DFT results

crystal, symmetry, system, method, remark, result, measured
beta-molybdenum disilicide, P6₂22, [11-20] axis strained uniaxially by -1.5%, GGA-PBEsol, -, onset of strong absorption (10 per μm) 1.229 eV; reflectance at 589 nm 55.62 %; refractive index at 589 nm 5.133; extinction coefficient at 589 nm 2.942; refractive index at 193 nm 2.159; extinction coefficient at 193 nm 3.687, "unstrained MoSi2 (C11b, I4/mmm): refractive index 5.212 (single crystal, at 1239.8 nm, along c, ellipsometry)"
C10H4As2S2, P21/c, -, LDA, -, density of states within about 0.4 eV of the Fermi level 0.110 states/eV per atom, -
ordered MgS₀.₁₂₅Se₀.₈₇₅, P3m1, -, GGA-PBEsol, -, computed band gap 2.59 eV, -
CaAl2P2, P63/mmc, -, GGA-PBEsol, -, shear modulus (Hill average) 46.86 GPa; Young's modulus (Hill average) 115.3 GPa; elastic constant C11 142.2 GPa; elastic constant C12 38.89 GPa; elastic constant C13 37.27 GPa, -
CoMoW, Imm2, -, vdW-DF-cx, doubtful: it includes the strain energy of another functional's geometry, formation energy 0.27 eV/atom, -
Cs₂HgRb₂Sb₂, R-3m, "+2% biaxial strain in (0001), no Poisson relaxation", RS-DDH, -, computed smallest direct gap 1.681 eV, -
C₃H₅N₉, P-1, "+3% biaxial strain in (001), no Poisson relaxation", evGW0@r2SCAN, -, computed smallest direct gap 7.210 eV, -
NaGaCl3Br, Cm, "-3.6% uniaxial strain along [010], other dimensions held", GGA-PBEsol, -, electron effective mass 0.62 m_e, -
GeIr₃, Pm-3m, -, HSE06, -, bulk modulus 313 GPa, -
SC16 gallium(III) arsenide, Pa-3, -, r2SCANh, -, computed smallest direct gap 0.159 eV, "GaAs (sphalerite, F-43m): band gap 1.43 eV (at Γ)"
copper aluminium diselenide (CuAlSe₂), P6₃/mmc, -, HSE06, -, computed band gap 1.89 eV, CuAlSe2 (I-42d): band gap 2.6 eV
FePdNi, Amm2, -, GGA-PBEsol, -, magnetic moment 1.27 μB/atom, -
Ga₅Pd, I4/mcm, -, r²SCAN, -, density of states within about 0.4 eV of the Fermi level 0.234 states/eV per atom, -
YAlO2S, P4mm, -3.6% biaxial strain in the (001) plane, LDA, -, "energy relative to the unstrained cell 41.30 meV/atom; mean in-plane stress, positive in tension -13.75 GPa", -
Na₃O₄Pu, Fmmm, +3.6% biaxial strain parallel to (001), PET-OMat-S (machine-learned potential), -, "energy relative to the unstrained cell 12.84 meV/atom; mean in-plane stress, positive in tension 4.063 GPa", -
CaP₂SrZn, Cmc2₁, -, GGA-PBEsol, without LO-TO splitting, highest zone-center phonon 296 cm-1, -
GePrTi, P4/nmm, "+2.4% biaxial strain in (100), no Poisson relaxation", GGA-PBEsol, -, mean distance to the nearest neighbour 2.826 Å; shortest distance from Ti to its first shell of neighbours 2.706 Å; longest distance from Ti to its first shell of neighbours 2.896 Å, -
tin carbide (SnC), Imm2, -, vdW-DF2, -, density of states within about 0.2 eV of the Fermi level 0.236 states/eV per atom, -
Ba2WTiO6, Fm-3m, -, LDA, -, volume 12.5 Å³/atom, -
Pd6NiAg, P4/mmm, "+1% uniaxial strain along [001], other dimensions held", MACE-MPA-0 (machine-learned potential), -, "energy relative to the unstrained cell 0.805 meV/atom; uniaxial stress, positive in tension 1.675 GPa", -
Al₃Cu₂HfNiSc₂, Imm2, -, GGA-PBEsol, -, volume 15.8 Å³/atom, -
ZnBi2O4, C2/m, -, HISS, doubtful, hole mass (harmonic mean over directions) 1.934 m_e, -
Ag₂AlTi₃, P4/mmm, -, EAM (force field), -, lowest optical phonon at the zone centre (negative if imaginary) 55.93 cm⁻¹, -
sulfuric anhydride (SO₃), R-3c, -, r²SCAN, -, volume 7.7 Å³/atom, SO3 (Pna21): volume 14.49 Å³/atom (diffraction)